| formula | space group | system | functional | calculated minimum direct band gap [eV] | observed |
|---|---|---|---|---|---|
| ordered PbS$_{0.5}$Se$_{0.5}$ | #123 | - | LDA | 0.249 | PbS0.5Se0.5 (alloy, Fm-3m): band gap 0.33 eV (300 K) |
| PbZnSSe | #156 | uniaxially strained by +1.5% along [0001] | HSE06@PBE | 1.131 | - |
| ordered Ge$_{0.5}$Si$_{0.5}$C | #156 | - | r²SCAN | 3.484 | - |
| ScBa2NbO6 | P4/mmm | +1.6% biaxial strain in the (001) plane | B3LYP | 2.221 | - |